Computed values

## IrRh5, (100)-oriented film, about 13 Å thick ({111} on the underlying cubic axes), with Pt for the outermost Rh
DFT-LDA results
WF: 5.9 eV

## PbCdI4 in P3m1
revPBE+D3(BJ) results
calculated largest energy gap near the Fermi level: 1.958 eV
calculated gap between the highest occupied and lowest unoccupied levels: 1.958 eV

## Li3AgCl3Br in I4mm, (100) surface, 5.2 Å film
GGA-PBEsol results
remark: doubtful: it includes the strain energy of another functional's geometry
surface energy per unit area: 0.2 J/m^2

## HfZrS2Se2 in C2/m, sheet, 1 layer
optB86b-vdW results
IP: 5.9 eV

## CdHgZn2S4 in P3m1
PBE+D4 results
remark: doubtful: it includes the strain energy of another functional's geometry
enthalpy of formation: -0.6 eV per atom

## cinnabar HgTe in P3121
SevenNet-l3i5 (machine-learned potential) results
cell volume per atom: 33 Å³ per atom
observed: HgTe (F-43m): volume 33.70 Å³/atom (diffraction)

## Al2InGaTe2Se2 in C2
MACE-MPA-0 (machine-learned potential) results
remark: doubtful: the cell and its end members may not have kept one structure
excess enthalpy over a mechanical mixture of C2 In3GaTe2Se2 and C2 Al3GaTe2Se2: -61.09 meV atom⁻¹

## marcasite-type ruthenium diantimonide, (100) surface, 15.0 Å film
LAK results
WF: 4.5 eV

## NbCoPb in F-43m, (110) surface, 8.5 Å film
GGA-PBEsol results
surface energy per unit area: 2.0 J/m^2

## Re3Ir in I4/mmm, neutral Ir vacancy, 32-atom cell, Re-rich
GGA-PBEsol results
formation energy: 3.5 eV

## Si2CGe in Pmm2, In at the Si position (next to 2 C), 1 in 16
GGA-PBE results
substitution energy E_sub: 1.2 eV

## NbW3 in Cmmm, (010) surface, 9.0 Å film
GGA-PBEsol results
WF: 4.8 eV